PBE0@PBE run on monoclinic Mo₄S₅SeTe₂ (space group Cm), -0.75% biaxial strain in the (100) plane finished: calculated bandgap = 1.94 eV
PBE+D3(BJ) run on monoclinic tin platinum selenide (SnPt₃Se₈) (space group C2/m), -1% biaxial strain in the (100) plane finished: unit-cell edge length a = 21.56 Å, unit cell dimension b = 3.762 Å, lattice constant c = 6.509 Å, mass density = 8.797 g/cm^3, average nearest-neighbor distance ⟨dNN⟩ = 2.540 Å, shortest bond length from Se to its first coordination sphere = 2.517 Å
Stillinger-Weber (force field) run on rhombohedral Cd₂STe (space group R3m) finished: Hill shear modulus = 26.17 GPa, Hill-averaged Young's modulus = 66.60 GPa, C11 = 81.97 GPa, C12 = 30.46 GPa, C13 = 29.95 GPa, C33 = 94.60 GPa
MACE-MPA-0+D3(BJ) (machine-learned potential) run on tetragonal barium titanium tin oxide (BaTi₂SnO₆) (space group P4/mmm) finished: C44 = 98.94 GPa
HSE06@PBE run on tetragonal magnesium metaniobate (space group P-42₁m), +2.25% uniaxial strain along [110], other dimensions held finished: calculated smallest direct gap = 4.513 eV; vs experiment: unstrained MgNb2O6 (Pbcn): optical gap 4.2 eV (single crystal, 15 K, optical absorption edge)
mBJ run on cubic barium metatitanate (space group Pm-3m) (remark: doubtful) finished: hole conductivity effective mass (directional harmonic mean) = 1.329 m_0
HSE06@PBE run on orthorhombic SnGe₃O₈ (space group Cmmm), +2.4% uniaxial strain along [010] finished: calculated smallest direct gap = 2.862 eV
PBEsol0 run on CuPt-ordered GaAlAs2 (space group R3m), +0.75% uniaxial strain along [0001] (remark: doubtful: the k-mesh, or the interpolation on it, may be too coarse) finished: calculated bandgap = 2.27 eV